Formula & Symmetry & System & Theory & Remark & Formation energy [eV atom⁻¹] & observed \\
\hline
SnCdTiTe4 & R3m, #160 & - & rVV10 & - & -0.3 & - \\
Y2TaNbO8 & P2, #3 & - & TPSS & doubtful: it includes the strain energy of another functional's geometry & -3.2 & - \\
CaCdO2 & P4/mmm, #123 & - & PW91 & - & -1.8 & - \\
TaNb3As2Bi2 & Cm & - & GGA-PBE & doubtful: it includes the strain energy of another functional's geometry & -0.1 & - \\
Nb2CoInS2 & Pm, #6 & - & PET-OMat-S (machine-learned potential) & - & -0.4 & - \\
In2PAs & P3m1 & - & PBE+D3(BJ) & - & -0.2 & - \\
CoP6Te2 & P-62m & - & PET-OMat-S (machine-learned potential) & doubtful: it relaxed to a cell whose proportions differ from the given one's by over 8% & 0.4 & - \\
PbGe4 & I-4m2, #119 & - & GGA-PBE & - & 0.1 & - \\
Sr3ZrTi2O9 & P-3m1, #164 & - & optB86b-vdW & doubtful: it includes the strain energy of another functional's geometry & -3.4 & - \\
TiV2WN4 & Pmm2, #25 & - & WC & doubtful: it includes the strain energy of another functional's geometry & -1.5 & - \\
Re2AgGa & P4/mmm, #123 & - & r²SCAN & - & 0.7 & - \\
Ga3As2Bi & I-4m2, #119 & - & GGA-PBE & - & -0.2 & - \\
RuCoPt2Si8 & P4mm, #99 & - & PW91 & doubtful: it includes the strain energy of another functional's geometry & -0.3 & - \\
ZrHfN2 & P4/mmm, #123 & - & GGA-PBEsol & - & -2.0 & - \\
ZrHfO4 & P-4m2, #115 & - & GGA-PBE & - & -3.4 & - \\
Ta2NbW2C5 & C2/m, #12 & - & r²SCAN & - & -0.3 & - \\
LiAuCl2 & R-3m, #166 & - & PBE+D3(BJ) & doubtful: it includes the strain energy of another functional's geometry & -0.9 & - \\
ScY & R-3m & - & PET-OMat-S (machine-learned potential) & - & 0.1 & - \\
Ba2SrZr3O9 & P-3m1 & - & GGA-PBE & - & -3.3 & - \\
KMgBiH6 & P3m1, #156 & - & SevenNet-0 (machine-learned potential) & doubtful: it relaxed to a cell whose proportions differ from the given one's by over 8% & 0.1 & - \\
CuSn2CdO4 & Pm, #6 & - & MACE-MPA-0 (machine-learned potential) & - & -1.1 & - \\
ReSSe & P63mc & - & PBE+D3(BJ) & - & -0.2 & - \\
VMoN2 & P-6m2, #187 & - & PET-OMat-S (machine-learned potential) & - & -0.7 & - \\
TaIr2Ag & Fm-3m, #225 & - & GGA-PBE & - & -0.1 & - \\
Ni2Pt2GeSi3 & Pm, #6 & - & GGA-PBE & - & -0.5 & - \\
TiMo3S4Se4 & Pmm2, #25 & - & rev-vdW-DF2 & - & -0.9 & - \\
Hf2Rh3Pt3B2 & P4mm & - & MACE-MPA-0 (machine-learned potential) & - & -0.7 & - \\
HfSnS2Se2 & P3m1 & - & PBE+D3(BJ) & - & -1.0 & - \\
Zn2SSe & P4/nmm, #129 & - & r²SCAN & - & -0.6 & - \\
MgSiS3 & - & atomically thin sheet & r²SCAN & doubtful: it includes the strain energy of another functional's geometry & -0.7 & - \\
beta-Si3N4 & - & - & TPSS & doubtful: it includes the strain energy of another functional's geometry & -1.2 & formation enthalpy = -828 kJ/mol (powder, 298.15 K, fluorine combustion calorimetry) \\
NbTaO4 & Cm, #8 & - & r²SCAN & doubtful: it includes the strain energy of another functional's geometry & -2.5 & - \\